{"formula": "tetragonal PtTa", "sg": "P4/nmm, tetragonal", "xc": "r2SCAN", "volume per atom [Å^3/atom]": 16.7}
{"formula": "L12 Au3Cu", "xc": "PET-OMat-S (machine-learned potential)", "volume per atom [Å^3/atom]": 16.5, "expt.": "volume = 15.58 Å³/atom (diffraction)"}
{"formula": "CaAl2O4", "sg": "P21/m", "xc": "PET-OMat-S (machine-learned potential)", "volume per atom [Å^3/atom]": 10.7, "expt.": "CaAl2O4 (P21/c): volume = 12.73 Å³/atom (diffraction)"}
{"formula": "cubic Hf3MgN4", "sg": "Pm-3m, cubic", "xc": "r2SCAN", "volume per atom [Å^3/atom]": 11.2}
{"formula": "tetragonal AuGeRh2", "sg": "P4/mmm, tetragonal", "xc": "HSE06", "volume per atom [Å^3/atom]": 14.7}
{"formula": "monoclinic Br2INa", "sg": "C2/m, monoclinic", "xc": "AM05", "volume per atom [Å^3/atom]": 39.6}
{"formula": "tetragonal BSb", "sg": "P42/mnm, tetragonal", "xc": "r2SCAN", "volume per atom [Å^3/atom]": 19.1}
{"formula": "β-NOTa", "sg": "P21/c, monoclinic", "case": "-2% isotropic strain within the (001) plane", "xc": "vdW-DF2", "volume per atom [Å^3/atom]": 11.2, "expt.": "unstrained NOTa (P21/c): volume = 10.76 Å³/atom (diffraction)"}
{"formula": "gamma-AlTi", "sg": "P4/mmm, tetragonal", "case": "uniaxial [001] strain of -1%", "xc": "PBEsol", "volume per atom [Å^3/atom]": 15.7}
{"formula": "tetragonal Ba2H2Se", "sg": "I4/mmm, tetragonal", "case": "+1% isotropic strain within the (100) plane", "xc": "r2SCAN", "volume per atom [Å^3/atom]": 24.7}
{"formula": "gamma-InSe", "xc": "PBEsol+D3", "volume per atom [Å^3/atom]": 28.5}
{"formula": "tetragonal BBaN3Sr2", "sg": "P4/mmm, tetragonal", "xc": "LDA", "volume per atom [Å^3/atom]": 18.1}
{"formula": "rhombohedral AsGa6NP4", "sg": "R3, rhombohedral", "xc": "MACE-MPA-0+D3(BJ) (machine-learned potential)", "volume per atom [Å^3/atom]": 18.9}
{"formula": "rhombohedral LiLuS2", "sg": "R-3m, rhombohedral", "xc": "PBEsol", "volume per atom [Å^3/atom]": 18.7}
{"formula": "orthorhombic Cu2S4SiZn", "case": "uniaxial [001] strain of +0.75%", "xc": "PET-MAD-S 1.6 (machine-learned potential)", "volume per atom [Å^3/atom]": 18.0, "expt.": "unstrained Cu2S4SiZn (Pmn21): volume = 18.26 Å³/atom (296 K, diffraction)"}
{"formula": "rhombohedral AlCrF6", "sg": "R-3, rhombohedral", "xc": "HSE06", "volume per atom [Å^3/atom]": 11.8}